Computed values

- F₂Fe₂OSe₂Sr₂ (space group #139): MACE-MPA-0 (machine-learned potential) volume 18.5 Å³/atom
- Cu₂HgIn₂Se₅ (space group #8): PBEsol+D3 volume 24.5 Å³/atom
- PbSe₂Te₂Zn₃ (space group #160): SCAN+rVV10 volume 28.2 Å³/atom
- Cl₄Cs₂F₂Se (space group #139), +1.5% strain applied along the [110] axis: DFT-LDA volume 24.2 Å³/atom
- AgCuIn₂Se₄ (space group #82): SevenNet-l3i5 (machine-learned potential) volume 27.2 Å³/atom
- AlO₄W (space group #65), ε_biax = -1% in the (001) plane: HSE06 hybrid DFT volume 9.7 Å³/atom; vs experiment: unstrained AlO4W (C2/m): volume 9.78 Å³/atom (diffraction)
- La₄Lu (space group #166), at a pressure of 2 GPa: HISS volume 35.6 Å³/atom
- CoGeV (space group #194): DFT-LDA volume 11.7 Å³/atom
- AgGaTi (space group #38): PET-OMat-S (machine-learned potential) volume 16.7 Å³/atom
- As₄Ba₂HfRh₂Ti (space group #21): mBEEF volume 22.8 Å³/atom
- ordered Hg₀.₆Zn₀.₄Te (space group #119), -1.2% strain applied along the [001] axis: r2SCAN+D3(BJ) volume 31.9 Å³/atom
- S₄Sc₂Sn (space group #12): HISS volume 23.5 Å³/atom
- BaCa3Pd (space group Pm-3m): AM05 volume 36.5 Å³/atom
- Zn3STeSe (space group Cc): Stillinger-Weber (force field) volume 23.7 Å³/atom
- CdFePt₂ (space group #123): optB88-vdW volume 15.8 Å³/atom
- Ag₃O (space group #162): HSE06 hybrid DFT volume 15.5 Å³/atom; vs experiment: volume 15.16 Å³/atom (diffraction)